| Compound | Symmetry | Case | Method | Result | observed |
|---|---|---|---|---|---|
| (100)-oriented Hf$_{3}$Zr$_{6}$N surface | Cmc2$_{1}$, orthorhombic | slab: large | BEEF-vdW, on RPBE's structures | adsorption energy ΔE_F calculated with the BEEF-vdW functional -2.502 eV | - |
| Sm$_{2}$TlTe | Cmcm, orthorhombic | - | r2SCAN+rVV10 | bulk modulus B 65 GPa | - |
| (01-18)-oriented ZnInAsS surface | R3m, rhombohedral | - | r2SCAN+rVV10 | surface energy 0.57 J m-2 | - |
| Cu$_{2}$MoO$_{5}$ | C2/m, monoclinic | - | HSE06 | calculated minimum direct band gap 3.26 eV; ρ 4.57 g/cc; E$_{compound}$ − E$_{competing}$ phases 24 meV/atom | - |
| (100)-oriented Ta$_{3}$Fe$_{3}$AlSi$_{5}$ surface | Immm, orthorhombic | - | r2SCAN | surface energy 2.32 J m-2 | - |
| Cd$_{2}$GeS$_{4}$ | I-42m, tetragonal | - | r2SCAN | ρ 3.98 g/cc; E$_{compound}$ − E$_{competing}$ phases -4 meV/atom; crystal binding energy relative to isolated atoms 3.17 eV per atom | - |
| Cu$_{2}$MgO$_{4}$ | I4$_{1}$/amd, tetragonal | - | r2SCAN+U | bulk modulus B 84 GPa | - |
| (10-10)-oriented La$_{3}$Ga$_{4}$ surface | R-3, rhombohedral | - | r2SCAN | surface energy 0.81 J m-2 | - |
| Ruddlesden-Popper Sr3Fe2O6 | I4/mmm | - | r2SCAN+rVV10 | maximum local magnetic moment 3.56 Bohr magnetons; net magnetization 0.00 T; magnetic energy difference ΔE = E$_{other}$ − E$_{FM}$ (lowest-energy other order) -264 meV per magnetic atom | - |
| CdIn$_{4}$Sb$_{4}$Se | R3m, rhombohedral | P in an interstitial position (P$_{\mathrm{i}}$) | the study of a defect (r2SCAN+rVV10, against HSE06's band edges) | defect formation energy (DFE) with E$_{F}$ at the center of the band gap, under defect-favoring growth conditions 2.10 eV; interstitial E$_{f}$ at E$_{F}$ = E$_{g}$/2 (elemental chemical potential) 1.80 eV | - |
| AgCu$_{2}$SbS$_{4}$ | I-42m, tetragonal | - | HSE06 | calculated minimum direct band gap 0.71 eV; bandgap calculated with spin–orbit coupling (SOC) 0.71 eV | - |
| vanadium iron arsenide (VFeAs2) | Pbcn, No. 60 | (110)-oriented surface | r2SCAN | surface energy 1.12 J m-2 | - |
| AgZr$_{7}$O$_{16}$ | P1, triclinic | - | r2SCAN | average volume per atom 11.4 Å³/atom | - |
| cubic Ti$_{3}$Sb | - | - | r2SCAN | average volume per atom 17.9 Å³/atom | volume = 17.76 Å³/atom (diffraction) |
| Bi4Ru6O19 | P1 | - | r2SCAN | average volume per atom 12.5 Å³/atom | - |
| Bi$_{2}$S | P-3m1, trigonal | - | r2SCAN+rVV10 | bulk modulus B 38 GPa | - |
| BaIn | Pm-3m, cubic | - | r2SCAN | shear modulus 17 GPa; modulus of elasticity in tension 40 GPa | - |
| In3Se4 | R-3m | - | rev-vdW-DF2 | average volume per atom 25.5 Å³/atom | - |
| Y5Ni6 | Cmmm | - | r2SCAN | ρ 6.23 g/cc; E$_{compound}$ − E$_{competing}$ phases 3 meV/atom; crystal binding energy relative to isolated atoms 4.77 eV per atom; total DOS at the Fermi energy 0.70 per eV per atom | - |
| CaPo | Fm-3m | - | HSE06 | calculated bandgap 2.07 eV | - |
| Tl$_{2}$Ti$_{2}$O$_{5}$ | C2/m, monoclinic | - | HSE06 | total magnetic moment per atom 0.00 μB/atom | - |
| (211)-oriented A15 Nb$_{3}$Sb surface | - | - | r2SCAN | E$_{ad}$ (intact H$_{2}$O, r2SCAN) -0.98 eV | - |
| AuSn8W7O32 | P1 | (01-1) surface | r2SCAN | surface energy 0.30 J m-2 | - |
| (11-20)-oriented GdPd$_{2}$Al$_{3}$ surface | P6/mmm, hexagonal | - | r2SCAN | WF 4.17 eV | - |
| ordered ZnTe$_{0.8}$S$_{0.2}$ | Imm2, orthorhombic | - | r2SCAN+rVV10 | shear modulus 27 GPa; modulus of elasticity in tension 69 GPa | - |
| Ca$_{2}$RuGe$_{2}$ | C2/m, monoclinic | neutral Ru vacancy (V$_{\mathrm{Ru}}$) | r2SCAN | M$_{tot}$(with vacancy) − M$_{tot}$(pristine) 0.00 Bohr magnetons | - |
| (20-1)-oriented La$_{2}$CrO$_{6}$ surface | C2/c, monoclinic | - | r2SCAN | electron affinity (semilocal DFT) 4.23 eV; semi-local DFT ionization potential (IP) 6.72 eV | - |
| SrWN3 | P21/c | - | the study of doping limits (r2SCAN, against HSE06's band edges) | n-type Fermi-level pinning position below the conduction band edge 0.09 eV; p-type Fermi-level pinning energy above the valence-band maximum 0.56 eV; max(n-type doping limit below CBM, p-type doping limit above VBM) 0.56 eV | - |
| PuNi$_{2}$Si$_{2}$ | I4/mmm, tetragonal | - | r2SCAN | total magnetic moment per atom 0.00 μB/atom | - |
| Sc$_{15}$OsMo$_{8}$O$_{48}$ | Fmm2, orthorhombic | - | r2SCAN | bulk modulus B 198 GPa | - |
| Sb$_{14}$Te$_{13}$S$_{8}$ | R-3, rhombohedral | - | r2SCAN+rVV10 | bulk modulus B 25 GPa | - |
| Zr$_{7}$SnO$_{16}$ | P1, triclinic | - | r2SCAN | ΔE$_{f}$ -3.47 eV per atom | - |